First-principles data

DFT-PBE gives rhombohedral Al2GaO6Sc (R3) (+4.5% biaxial strain in the (0001) plane, other dimensions held) (remark: without LO-TO splitting) a highest-frequency Γ mode without LO–TO splitting of 597 cm⁻¹. DFT-PBEsol gives α-O3W (P4/nmm) (+3% uniaxial strain along [110]) (remark: without LO-TO splitting) a highest-frequency Γ mode without LO–TO splitting of 983 cm⁻¹. rigid-ion Morse (force field) predicts that cubic Ba2O6SnTi (Fm-3m) (remark: without LO-TO splitting) has a highest-frequency Γ mode without LO–TO splitting of 797 cm⁻¹. DFT-PBEsol predicts that SnSi3C4 (P-43m) (+0.5% biaxial strain in the (111) plane) (remark: without LO-TO splitting) has a highest-frequency Γ mode without LO–TO splitting of 775 cm⁻¹. DFT-PBE predicts that Li3Pb (Fm-3m) (remark: without LO-TO splitting) has a highest-frequency Γ mode without LO–TO splitting of 330 cm⁻¹. SevenNet-l3i5 (machine-learned potential) gives hexagonal SeTi (P6_3/mmc) (+2.4% biaxial strain in the (0001) plane) (remark: without LO-TO splitting) a highest-frequency Γ mode without LO–TO splitting of 187 cm⁻¹. DFT (LDA) predicts that a sheet of GeSe (+1.5% biaxial strain in its plane) (remark: without LO-TO splitting) has a highest-frequency Γ mode without LO–TO splitting of 242 cm⁻¹. Experiment gives unstrained NaCl (cubic, Fm-3m) a zone-centre TO phonon of 164 cm⁻¹. PET-OMAD-S (machine-learned potential) predicts that NaCl (Fm-3m) (on the lattice of NaBr) (remark: without LO-TO splitting) has a highest-frequency Γ mode without LO–TO splitting of 98 cm⁻¹. DFT-PBE gives orthorhombic MoSi6W2 (C222) (remark: without LO-TO splitting) a highest-frequency Γ mode without LO–TO splitting of 413 cm⁻¹. Experimentally, Li2O (Fm-3m) has a highest zone-centre phonon of 520 cm⁻¹ (antifluorite, powder, Raman spectroscopy). DFT-PBE gives antifluorite Li2O (remark: without LO-TO splitting) a highest-frequency Γ mode without LO–TO splitting of 522 cm⁻¹. PET-OMat-S (machine-learned potential) predicts that trigonal As2O6Pd (P-31m) (remark: without LO-TO splitting) has a highest-frequency Γ mode without LO–TO splitting of 678 cm⁻¹. DFT-PBEsol predicts that tetragonal GeHfO4 (P-42_1m) (on the lattice of HfTiO4) (remark: without LO-TO splitting) has a highest-frequency Γ mode without LO–TO splitting of 762 cm⁻¹. DFT-PBE gives orthorhombic ordered Sn0.5Ge0.5O2 (Cmmm) (remark: without LO-TO splitting) a highest-frequency Γ mode without LO–TO splitting of 744 cm⁻¹. MEAM (force field) predicts that NTi (at 3 GPa) (remark: without LO-TO splitting) has a highest-frequency Γ mode without LO–TO splitting of 479 cm⁻¹. DFT-PBE gives perovskite CrO3Y (remark: not the ground state; without LO-TO splitting) a highest-frequency Γ mode without LO–TO splitting of 625 cm⁻¹. GFN1-xTB (tight binding) gives trigonal GeO8Ti3 (P312) (-4.5% uniaxial strain along [0001]) (remark: without LO-TO splitting) a highest-frequency Γ mode without LO–TO splitting of 949 cm⁻¹. PET-OMat-S (machine-learned potential) predicts that TiW (Cmmm) (-2% biaxial strain in the (001) plane) (remark: without LO-TO splitting) has a highest-frequency Γ mode without LO–TO splitting of 221 cm⁻¹. DFT (LDA) gives B2 AuZn (remark: without LO-TO splitting) a highest-frequency Γ mode without LO–TO splitting of 149 cm⁻¹. DFT-PBEsol predicts that antiperovskite Co3GaN (remark: without LO-TO splitting) has a highest-frequency Γ mode without LO–TO splitting of 622 cm⁻¹. PET-MAD-S 1.6 (machine-learned potential) gives LiCrRu2 (Fm-3m) (-1% biaxial strain in the (001) plane) (remark: without LO-TO splitting) a highest-frequency Γ mode without LO–TO splitting of 515 cm⁻¹. MACE-MPA-0 (machine-learned potential) predicts that triclinic ordered MgSi0.25Ge0.75N2 (P1) (remark: without LO-TO splitting) has a highest-frequency Γ mode without LO–TO splitting of 780 cm⁻¹. DFT-PBE predicts that L12 PdAu3 (Pm-3m) (remark: without LO-TO splitting) has a highest-frequency Γ mode without LO–TO splitting of 157 cm⁻¹. vdW-DF-cx gives tetragonal CNNbZr (P4/mmm) (-1.5% uniaxial strain along [001], other dimensions held) (remark: without LO-TO splitting) a highest-frequency Γ mode without LO–TO splitting of 599 cm⁻¹. DFT-PBEsol gives rhombohedral InLiO2 (R-3m) (+0.75% uniaxial strain along [0001]) (remark: without LO-TO splitting) a highest-frequency Γ mode without LO–TO splitting of 483 cm⁻¹.